Simulation summary

With r2SCAN+rVV10, we obtain for SnF3 in R-3 an E_form of -2.62 eV atom⁻¹. Calculations on Mg10N in P-3m1 with r²SCAN yield a magnetic moment per atom of 0.00 Bohr magnetons per atom. Calculations on Na2NiTiO4 in Pbcm with r2SCAN+U yield a magnetic moment per atom of 0.00 Bohr magnetons per atom. With r2SCAN+rVV10, we obtain for Mo3Te2Se4 in C2/c a shear modulus of 31 GPa and a Young modulus of 75 GPa. Calculations on LiZr3TaN6 in Ia-3 with Meep, on r2SCAN with the gap of HSE06 yield an extinction ratio of the wire-grid polariser at a wavelength of 248 nm of 57.2 dB and a 248 nm transmittance as a wire-grid polarizer of 41 %. With r2SCANh, we obtain for (SF3)(BF4) in I-42m an E_form of -2.38 eV atom⁻¹. When (SF3)(BF4) (phase not stated) is measured, the formation enthalpy is -2025 kJ/mol (298 K). Calculations on a (311) slab of scandium monoxide in Fm-3m with r²SCAN yield a γ_surf of 1.19 J/m². Calculations on a (001) slab of HgCdAs2P2 in P41 with r²SCAN yield a γ_surf of 0.44 J/m². Calculations on zirconium dibromide in R-3m (temperature: 300) with r2SCAN+rVV10 yield a highest principal lattice thermal conductivity (LTC) at 300 K from an r2SCAN phonon BTE calculation of 21.61 W/(m K), an isotropic average of the lattice thermal conductivity tensor at 300 K without isotopic disorder (phonon Boltzmann equation, r2SCAN meta-GGA) of 15.19 W/(m K), a r2SCAN BTE 4ph share of heat-carrying phonon scattering at T = 300 K of 5.6 %, a phonon mean free path at which the normalized cumulative κL reaches 0.5 (BTE with r2SCAN, T = 300 K) of 70.0 nm, a κ_lat along the a axis at 300 K from the phonon Boltzmann equation in r2SCAN of 21.61 W/(m K) and a component of the lattice thermal conductivity tensor along b at 300 K (DFT-r2SCAN, BTE) of 21.61 W/(m K). Calculations on Li2LaScCd2Sb4 in P-3m1 (temperature: 300, bands: hse06, doping: 20) with Boltzmann transport with scattering in proportion to the density of states (r2SCAN's bands fitted to HSE06's, with spin-orbit coupling) yield a Seebeck coefficient at 300 K and an electron concentration of 10²⁰ cm⁻³ with a scattering rate proportional to the density of states of -133 μV K⁻¹ and a thermopower at p = 10²⁰ cm⁻³ and T = 300 K with a scattering rate proportional to the density of states of 3 μV K⁻¹. Calculations on LiPd2Ag2 in P63/mmc with PBEsol yield a magnetic moment per atom of 0.00 Bohr magnetons per atom. With HSE06, we obtain for MgCdGeO4 in P4122 (carriers: electrons) a smallest principal electron effective mass (HSE06) of 0.30 mₑ, a me* (HSE06, heaviest direction) of 0.31 mₑ, a HSE06 electron DOS mass of 0.30 mₑ, an assured electron density-of-states effective mass (HSE06) of 0.30 mₑ, a Nv*K* (electrons, HSE06) of 1 and an assured electron complexity factor (HSE06) of 1. Calculations on Be2PdO3 in P42/mmc with r²SCAN yield a theoretical lowest direct bandgap of 0.67 eV. With r²SCAN, we obtain for HfZrIr2Sb2 in P-4m2 a shear modulus of 78 GPa and a Young modulus of 201 GPa. With r²SCAN, we obtain for HfNb3Zn in P4mm a mass per unit volume of 9.66 g/cc, an energy relative to competing phases of 18 meV/atom, an atomisation energy per atom of 5.51 eV atom⁻¹ and a density of states at the Fermi level of 0.93 per eV per atom. Calculations on the (10-11) surface of Dy6BiO12 in R-3 with r²SCAN (remark: may be polar) yield a γ_surf of 1.17 J/m². Calculations on strontium plumbate in R-3 with HSE06 yield an E_form of -1.70 eV atom⁻¹. Measurements on SrPbO3 (Pnma) find a formation enthalpy of -949.4 kJ/mol (powder, 298.15 K, isoperibol solution calorimetry in 6M HCl). With r²SCAN, we obtain for MgW6O12 in R3 a cell volume per atom of 12.8 Å³ per atom. With r²SCAN, we obtain for CuAu2NbTe4 in P-42m an incompressibility of 32 GPa. Calculations on K2SiS4 in P-1 (temperature: 300) with r²SCAN yield a c-axis phonon thermal conductivity κph at T = 300 K (Boltzmann transport equation, r²SCAN meta-GGA) of 0.66 W/(m K). Calculations on Ta2S in P63/mmc with optB86b-vdW yield a magnetic moment per atom of 0.00 Bohr magnetons per atom. Calculations on TiWO5 in P-1 with r2SCAN+U yield an electronic contribution to the dielectric constant of 5.92, a wavenumber of the lowest optical phonon at the Γ point of 89 cm-1, a maximum zone-center phonon frequency with LO-TO splitting of 994 cm-1, a frequency of the softest polar mode of 196 cm-1 and a static birefringence of 3.04. With GW (G0W0@r2SCAN), we obtain for molybdenum trioxide in P63/m (start: r²SCAN) a theoretical energy band gap of 5.03 eV. Experiment gives MoO3 (orthorhombic alpha-MoO3, Pnma) a band gap of 3.2 eV. Calculations on Ir3AlGe3 in P41212 (temperature: 300) with r²SCAN yield a highest principal lattice thermal conductivity (LTC) at 300 K from an r2SCAN phonon BTE calculation of 2.89 W/(m K), an isotropic average of the lattice thermal conductivity tensor at 300 K without isotopic disorder (phonon Boltzmann equation, r2SCAN meta-GGA) of 2.77 W/(m K), a r2SCAN BTE 4ph share of heat-carrying phonon scattering at T = 300 K of 5.1 %, a phonon mean free path at which the normalized cumulative κL reaches 0.5 (BTE with r2SCAN, T = 300 K) of 41.2 nm, a κ_lat along the a axis at 300 K from the phonon Boltzmann equation in r2SCAN of 2.89 W/(m K) and a component of the lattice thermal conductivity tensor along b at 300 K (DFT-r2SCAN, BTE) of 2.89 W/(m K).